DFT results

HISS predicts that ordered NbOI₀.₅Br₁.₅ (P1) (+1% [010] uniaxial strain) has a calculated E_g (direct) of 2.362 eV. OFR2 gives ordered Mg₀.₂₅Zn₀.₇₅S (P4̄3m) ((001)-plane biaxial strain: -4.5%) a calculated E_g (direct) of 2.525 eV. As measured, Mg0.25Zn0.75S (alloy, P63mc) has a band gap of 3.95 eV (film, 300 K, optical transmission). HSE06 predicts that AgBS₂ (I4̄2d) ((001)-plane biaxial strain: -2%) has a calculated E_g (direct) of 3.178 eV. r²SCAN+SOC gives Rb₂GeF₂Cl₄ (C2/m) a calculated E_g (direct) of 3.666 eV.